Calculations on Na2MgC2O6 (space group R-3, no. 148) with PBEsol, Reuss's bound at 300 K, on the crystal relaxed again in that yield a bulk modulus B of 55 GPa. In the lab, it shows a bulk modulus of 68.6 GPa (single crystal, synchrotron single-crystal XRD in a diamond-anvil cell).